ordered Cs1.5Rb0.5O in P-4m2
functional: B3PW91
calculated smallest direct gap: 3.118 eV

ordered PbHgS0.5Se1.5 in P3m1
functional: PET-OMAD-S (machine-learned potential)
formation energy: -0.22 eV/atom

AlO3V in P6_3/mmc
functional: r²SCAN
largest spin moment on one atom: 1.869 μB
median energy of the optical transitions: 6.941 eV

CaRb2SnTe4 in I-42m
functional: HSE06
electron effective mass: 0.45 m_e

MnNScSn in P-6m2
functional: PBEsol
calculated band gap: 0.00 eV

AsBiNbTa in Cm
functional: PBEsol
calculated band gap: 0.00 eV

F6Rb3Sc in Fm-3m
functional: DD-PBE0
onset of strong absorption (10 per μm): 12.43 eV
reflectance at 589 nm: 2.304 %
refractive index at 589 nm: 1.358
extinction coefficient at 589 nm: 0.000
refractive index at 193 nm: 1.397
extinction coefficient at 193 nm: 0.000

Cu2InY2 in P4/mbm, +2.4% axial strain along [110] at fixed cross-section
functional: PET-MAD-S 1.6 (machine-learned potential)
energy relative to the unstrained cell: 3.891 meV/atom
uniaxial stress, positive in tension: 2.426 GPa

ordered TiCl1.5Br1.5 in Amm2
functional: rSCAN
onset of strong absorption (10 per μm): 1.121 eV
reflectance at 589 nm: 12.72 %
refractive index at 589 nm: 2.083
extinction coefficient at 589 nm: 0.205
refractive index at 193 nm: 1.593
extinction coefficient at 193 nm: 1.040

SnPtS4 in P-4m2
functional: PET-OMat-S (machine-learned potential)
shear modulus (Hill average): 27.87 GPa
Young's modulus (Hill average): 69.10 GPa
elastic constant C11: 88.89 GPa
elastic constant C12: 17.22 GPa
elastic constant C13: 29.66 GPa
elastic constant C33: 68.14 GPa

Pb4S2Se3Sn in R-3m
functional: r²SCAN
formation energy: -0.63 eV/atom

Ga4Mn in Im-3m, applied [110]–[001] shear of +4.5%
functional: PBEsol
remark: not the ground state
density of states within about 0.2 eV of the Fermi level: 0.443 states/eV per atom
spin polarisation near the Fermi level: 45.55 %
largest spin moment on one atom: 0.588 μB
energy relative to the unstrained cell: 8.040 meV/atom
shear stress: 3.387 GPa
lab value: unstrained Ga4Mn (cubic PtHg4 type, Im-3m): ordered moment = 0.8 μB (for Mn, 1.5 K, neutron powder diffraction)

ordered NaIn0.5Ga0.5Te2 in I-42m
functional: HSE06
electron effective mass: 0.16 m_e

S2ScSr in R-3m, in the unit cell of CaScS2
functional: LDA
density of states within about 0.2 eV of the Fermi level: 0.362 states/eV per atom
mean Fermi velocity: 6.020 10⁵ m/s

Cd2MgSSe2 in Cmc2_1
functional: r2SCANh
calculated smallest direct gap: 2.595 eV

HfTiAg10 in I4/mmm, -0.5% uniaxial strain along [001]
functional: HSE06
volume: 17.9 Å³/atom

cubic CuF6Zr in Fm-3m
functional: r²SCAN
remark: doubtful
mean distance to the nearest neighbour: 2.001 Å

PdPtRh6 in Cmmm
functional: LDA
remark: doubtful: it includes the strain energy of another functional's geometry
formation energy: 0.04 eV/atom

Ga4Se3S in Cm, Cm order with 50% unlike pairs
functional: r2SCAN+D3(BJ)-ATM
formation energy: -0.72 eV/atom

DyCuPb in F-43m
functional: r²SCAN
formation energy: -0.36 eV/atom

HfTe6TiZr in Cm, -1% [010] uniaxial strain
functional: v2-sregTM
density of states within about 0.2 eV of the Fermi level: 0.315 states/eV per atom

AsBa2N4V in P4mm
functional: HSE06
calculated band gap: 0.00 eV

CdH6Rh in R-3
functional: MS0
density of states within about 0.2 eV of the Fermi level: 0.120 states/eV per atom

Co9FeIn2N3 in P-3m1
functional: r²SCAN
volume: 10.9 Å³/atom